Simulation summary

## PbCu2O4 in I41/a
r2SCAN+U results
bulk modulus K: 154 GPa

## CaBi2O4 in C2/m
r2SCAN+U results
bulk modulus K: 26 GPa

## AgPaO3 in R-3c
DFT-r2SCAN results
bulk modulus K: 149 GPa

## CrTaO4 in I41md
r2SCAN+rVV10 results
bulk modulus K: 240 GPa
experiment: CrTaO4 (alloy, P42/mnm): bulk modulus = 181 GPa

## NdMnGe in P4/nmm
DFT-r2SCAN results
bulk modulus K: 76 GPa

## BaMgTe2 in Pnma
r2SCAN+rVV10 results
bulk modulus K: 31 GPa

## Y5CdSi6Te18 in P321
r2SCAN+rVV10 results
bulk modulus K: 23 GPa

## CaCoPt4AuSn in P4/mmm
DFT-r2SCAN results
bulk modulus K: 152 GPa

## KHf6N8 in P-3m1
r2SCAN+rVV10 results
bulk modulus K: 112 GPa

## ErScNi in I41/amd
DFT-r2SCAN results
bulk modulus K: 81 GPa

## BaCuAl3Si3O12 in P-3
DFT-r2SCAN results
bulk modulus K: 86 GPa

## Sr8MgAl3Nb4O24 in Pm-3m
DFT-r2SCAN results
bulk modulus K: 172 GPa

## Heusler Li2CaSn
DFT-r2SCAN results
bulk modulus K: 37 GPa

## CsZr3InBi4 in P6/mmm
r2SCAN+rVV10 results
bulk modulus K: 27 GPa

## CsAgHfTeSe2 in Cmcm
r2SCAN+rVV10 results
bulk modulus K: 33 GPa

## Y2Bi12GeRuO24 in R-3
DFT-r2SCAN results
bulk modulus K: 67 GPa

## ZrSnO3 in R-3
DFT-r2SCAN results
bulk modulus K: 30 GPa

## Ni3Pt2In2Ga8 in R-3m
DFT-r2SCAN results
bulk modulus K: 114 GPa

## Ag7CuMnGa7O8S8 in P1
DFT-r2SCAN results
bulk modulus K: 38 GPa

## Cd2Al4S7 in Cmm2
r2SCAN+rVV10 results
bulk modulus K: 47 GPa

## ZrMo2O8 in P4/nnc
DFT-r2SCAN results
bulk modulus K: 51 GPa
experiment: ZrMo2O8 (ε): bulk modulus = 74 GPa

## Pb3BiIr4O14 in R-3m
DFT-r2SCAN results
bulk modulus K: 177 GPa

## Mg2Hg8SeS9 in P-4
r2SCAN+rVV10 results
bulk modulus K: 60 GPa

## CdInAlGeN4 in Pc
r2SCAN+rVV10 results
bulk modulus K: 173 GPa

## Ti24Ta2O53 in C2
r2SCAN+U results
bulk modulus K: 191 GPa

## Zr2CuZn2Al in C2/m
DFT-PBEsol results
bulk modulus K: 124 GPa

## quaternary Heusler MnFeCoSi
DFT-r2SCAN results
bulk modulus K: 238 GPa

## FeGaV2O8 in C2/m
r2SCAN+U results
bulk modulus K: 106 GPa

## Zn5In4Ga4S17 in I-4
r2SCAN+rVV10 results
bulk modulus K: 47 GPa

## YWSbO6 in P2/c
DFT-r2SCAN results
bulk modulus K: 51 GPa

## V3Fe3Si2 in R32
DFT-r2SCAN results
bulk modulus K: 170 GPa

## Er6Cu6BeSi5 in P31m
DFT-r2SCAN results
bulk modulus K: 101 GPa